Calculated properties

BaAgW$_{2}$O$_{8}$ (P$\bar{1}$, triclinic)
functional: r²SCAN
distance to the next valence band of its spin: 0.97 eV

CsC2O2 (C2/m)
functional: r²SCAN
volume: 18.9 Å³ per atom

Mo2Ga2Al7 (C2/m)
functional: r²SCAN
mean interband ε2 from 800 to 2500 nm: 21

C$_{8}$H$_{22}$N$_{2}$O$_{7}$ (P2$_{1}$, monoclinic)
functional: r2SCAN+rVV10 shifted to the HSE06 gap
onset of direct absorption at 1 per μm: 6.50 eV
calculated onset above band gap: 0.01 eV
onset of direct absorption at 10 per μm: 6.56 eV
direct absorption at 589 nm: 0.00 per μm
efficiency of an ideal solar cell 0.5 μm thick by direct absorption: 0.0 %

Ca$_{5}$Zn$_{2}$Sn$_{5}$ (Immm, orthorhombic)
functional: r²SCAN
states at the Fermi level per eV per atom of its element (Ca 3d): 0.16
states at the Fermi level per eV per atom of its element (Zn 3d): 0.007
states at the Fermi level per eV per atom of its element (Sn 5s): 0.048
states at the Fermi level per eV per atom of its element (Sn 5p): 0.33

LaPtGeO (P4/nmm, tetragonal)
functional: r²SCAN
shear modulus: 32.3 GPa
Young's modulus: 86.5 GPa
Poisson ratio: 0.34
density: 9.28 g/cm³
hydrostatic bulk modulus: 86.9 GPa
universal anisotropy index: 0.80

CoTa$_{2}$S$_{6}$ (C2/m, monoclinic)
functional: r2SCAN+rVV10 shifted to the HSE06 gap
refractive index at long wavelengths: 3.85
electronic permittivity: 14.8
refractive index at 589 nm: 3.20
birefringence at long wavelengths: 1.719
birefringence at 589 nm: 0.947
onset of direct absorption at 1 per μm: 0.76 eV

La$_{6}$ZnIn$_{5}$ (Cmmm, orthorhombic)
functional: r²SCAN
permittivity at 633 nm (ε1): -1.6
permittivity at 633 nm (ε2): 22

Ba$_{3}$SrBi$_{2}$O$_{9}$ (P$\bar{3}$m1, trigonal)
functional: r²SCAN
formation energy: -2.17 eV per atom

MnCr3(PO4)6 (P1)
functional: r2SCAN+U
gap slope with pressure: 26.1 meV/GPa
calculated gap slope with log volume: -1.72 eV
calculated least direct gap slope with log volume: -1.77 eV
log moment slope with log volume: 0.73
hydrostatic bulk modulus: 65.8 GPa

Er$_{2}$Fe$_{2}$Si$_{2}$C (C2/m, monoclinic)
functional: r²SCAN
remark: 4f levels left out
calculated band gap: 0.00 eV

ScMgAuAl (F$\bar{4}$3m, cubic)
functional: r²SCAN
permittivity at 633 nm (ε1): -3.1
permittivity at 633 nm (ε2): 11

KInO (C2/m, monoclinic)
functional: r2SCAN+rVV10 shifted to the HSE06 gap
calculated onset above band gap: 1.11 eV
onset of direct absorption at 10 per μm: 2.37 eV
direct absorption at 589 nm: 3.0 per μm
efficiency of an ideal solar cell 0.5 μm thick by direct absorption: 12.4 %

TlBr$_{3}$ (thallium(III) bromide) (R$\bar{3}$, rhombohedral)
functional: r2SCAN+rVV10
field gradient Vzz (Tl): 0.59 ×10²¹ V/m²
field gradient's asymmetry (Tl): 0.00
field gradient Vzz (Br): -32.1 ×10²¹ V/m²
field gradient's asymmetry (Br): 0.24
quadrupole coupling size (Br): 240 MHz
highest NQR line (Br): 121 MHz

FrCo(SO$_{4}$)$_{2}$ (P$\bar{1}$, triclinic)
functional: HSE
calculated least direct gap: 2.70 eV
calculated band gap with spin-orbit coupling: 2.68 eV

MnGa$_{5}$ (I4/mcm, tetragonal)
functional: r²SCAN
mean Bader basin volume (Mn): 12.8 Å³
mean Bader basin volume (Ga): 17.7 Å³

Na$_{2}$BeF$_{4}$ (sodium tetrafluoroberyllate) (P2$_{1}$/c, monoclinic)
functional: r²SCAN
volume: 12.1 Å³ per atom
experiment: volume 12.51 Å³/atom (diffraction)

TlCuPSe$_{3}$ (P2$_{1}$/c, monoclinic)
functional: r²SCAN
field gradient Vzz (Tl): -6.10 ×10²¹ V/m²
field gradient's asymmetry (Tl): 0.93
field gradient Vzz (Cu): 8.81 ×10²¹ V/m²
field gradient's asymmetry (Cu): 0.09
quadrupole coupling size (Cu): 46.9 MHz
highest NQR line (Cu): 23.5 MHz

TlAg$_{2}$InSe$_{4}$ (I$\bar{4}$, tetragonal)
functional: r2SCAN+rVV10
states at Fermi level with spin-orbit coupling: 0.001 per eV per atom

Ni$_{2}$FeTaO$_{6}$ (R3, rhombohedral)
functional: r2SCAN+U
bulk modulus: 199 GPa

K2TiI4Cl2 (C2/m)
functional: r2SCAN+rVV10
hole mass (along b): 0.53 m_e
hole mass (along c): 0.68 m_e
hole mass (normal to the bc plane): 7.2 m_e

LiCa$_{2}$IO$_{6}$ (P2$_{1}$/c, monoclinic)
functional: r2SCAN shifted to the HSE06 gap
onset of direct absorption at 1 per μm: 5.35 eV
calculated onset above band gap: 0.32 eV
onset of direct absorption at 10 per μm: 5.76 eV
direct absorption at 589 nm: 0.00 per μm
efficiency of an ideal solar cell 0.5 μm thick by direct absorption: 0.0 %

Sr$_{5}$Np$_{5}$O$_{18}$ (P$\bar{1}$, triclinic)
functional: r2SCAN+U
nearest neighbours (Np–O): 1.97 Å
nearest neighbours (Sr–O): 2.42 Å

Na$_{5}$Mg$_{2}$Tl$_{4}$ (P2/m, monoclinic)
functional: r²SCAN
field gradient Vzz (Mg): 0.55 ×10²¹ V/m²
field gradient's asymmetry (Mg): 0.74
quadrupole coupling size (Mg): 2.63 MHz
highest NQR line (Mg): 0.725 MHz